{"formula": "monoclinic AgPdNi2Si4", "sg": "#6", "xc": "SevenNet-0 (machine-learned potential)", "remark": "doubtful: it relaxed to a cell whose proportions differ from the given one's by over 8%", "average volume per atom [Å3/atom]": 14.0}
{"formula": "monoclinic Mg5Ge3O8", "sg": "#8", "case": "at 1 GPa", "xc": "rev-vdW-DF2", "average volume per atom [Å3/atom]": 11.3}
{"formula": "trigonal MoRuN2", "sg": "#156", "case": "at 10 GPa", "xc": "DFT-PBEsol", "average volume per atom [Å3/atom]": 9.6}
{"formula": "monoclinic iron phosphorus trisulfide", "sg": "#12", "case": "+1.2% biaxial strain in the (001) plane", "xc": "optB88-vdW", "remark": "not the ground state", "average volume per atom [Å3/atom]": 20.0, "lab value": "unstrained FePS3 (C2/m): volume = 19.73 Å³/atom (diffraction)"}
{"formula": "rhombohedral Ge2C3", "sg": "#166", "case": "at 3 GPa", "xc": "DFT (LDA)", "average volume per atom [Å3/atom]": 10.3}
{"formula": "Si2N2O", "sg": "Cmc21", "case": "+1.5% biaxial strain in the (010) plane", "xc": "DFT-PBE", "average volume per atom [Å3/atom]": 12.5, "lab value": "unstrained Si2N2O (Cmc21): volume = 11.81 Å³/atom (diffraction)"}
{"formula": "trigonal ordered MoSe0.5Te1.5", "sg": "#156", "case": "+1.5% biaxial strain in the (0001) plane", "xc": "rev-vdW-DF2", "average volume per atom [Å3/atom]": 24.6}
{"formula": "rhombohedral HfNbCN", "sg": "#160", "case": "+1.5% biaxial strain in the (0001) plane", "xc": "PET-MAD-S 1.6 (machine-learned potential)", "average volume per atom [Å3/atom]": 11.8}
{"formula": "orthorhombic Na5LiS6", "sg": "#38", "case": "+2.4% biaxial strain in the (010) plane", "xc": "DFT-PBEsol", "average volume per atom [Å3/atom]": 21.7}
{"formula": "monoclinic GeSi2N4", "sg": "#6", "xc": "PET-OMAD-S (machine-learned potential)", "average volume per atom [Å3/atom]": 11.1}
{"formula": "trigonal ZrSnSe4", "sg": "#164", "case": "-1% biaxial strain in the (0001) plane", "xc": "r2SCAN+D3(BJ)", "average volume per atom [Å3/atom]": 25.5}
{"formula": "trigonal Al2NP", "sg": "#156", "xc": "DFT-PBEsol", "average volume per atom [Å3/atom]": 14.9}